AsP (P-3m1) (4 GPa) was studied in r2SCAN+D3(BJ), where its density of states within about 0.2 eV of the Fermi level equals 0.148 states/eV per atom and its mean Fermi velocity equals 8.167 10⁵ m/s.

Within PET-OMat-S (machine-learned potential), Cd2SeS (P-4m2) (4 + 4 superlattice) is found to have a lattice thermal conductivity across the c axis at 300 K of 6.417 W/(m K).

Within SG4, Cd6Se3Te2S (P31m) is found to have a highest zone-centre vibration of the computed cell of 269.7 cm⁻¹ and an energy of mixing from Cd2SeTe and Cd2SeS in the P3m1 structure of -4.036 meV/atom.

Within DFT-PBEsol, InAlAg2MgSr (C2/m) is found to have a density of states within about 0.4 eV of the Fermi level of 0.417 states/eV per atom, a shear modulus (Hill average) of 27.09 GPa, a Young's modulus (Hill average) of 69.46 GPa, a highest zone-centre vibration of the computed cell of 277.2 cm⁻¹, an energy of mixing from SrMgAg2In2 and SrMgAg2Al2 in the P-3m1 structure of -0.433 meV/atom and a Poisson's ratio (Hill average) of 0.282.

Within DFT-r2SCAN, Na2KPOS3 (Cm) (biaxially strained by +3% in the (001) plane) (remark: without LO-TO splitting) is found to have a highest zone-center phonon frequency of 1023 cm-1.

Measurements on Mn2LaSi2 (I4/mmm) find a volume of 18.03 Å³/atom (diffraction). Within optB86b-vdW, Mn2LaSi2 (I4/mmm) is found to have a volume of 16.8 Å³/atom.

Within B3PW91, K2NiF4-type C2S ([110] axis strained uniaxially by +1.6%) is found to have a theoretical smallest direct gap of 7.219 eV.

Within DFT-HSE06, Pt3Ba (R-3m) is found to have a volume of 24.6 Å³/atom.

Within MS-PBEl, GaBrI2 (P-1) (8 GPa) is found to have a theoretical band gap of 1.31 eV.

Sn2OFBr (Cmme) was studied in DFT-PBEsol, where its bulk modulus equals 43 GPa.

Within DFT-HSE06, Ni5TiSb (P4/mmm) is found to have a theoretical band gap of 0.00 eV.

Within DFT-PBEsol, brownmillerite-type In2Sr2O5 ((100) biaxial strain, ε∥ = +2.4%, ε⊥ = 0) is found to have a lowest optical phonon at the zone centre (negative if imaginary) of 16.68 cm⁻¹.

Within DFT-PBEsol, ordered CsCl0.25Br0.75 (Pm-3m) (in the Fr4ClBr3 lattice) (remark: without LO-TO splitting) is found to have a highest zone-center phonon frequency of 68 cm-1.

Within r2SCAN-L, Ag3Ti (P6_3/mmc) (biaxially strained by -1% in the (0001) plane) is found to have a net magnetic moment of 0.38 μB/atom.

CsRb3AuBr3 (Amm2) was studied in PET-OMat-S (machine-learned potential), where its formation energy equals -1.48 eV/atom.

La2N (P4/mmm) (in the La2O lattice) was studied in DFT-PBEsol, where its mean distance to the nearest neighbour equals 2.539 Å and its mean distance from the N site to its 6 nearest neighbours equals 2.547 Å.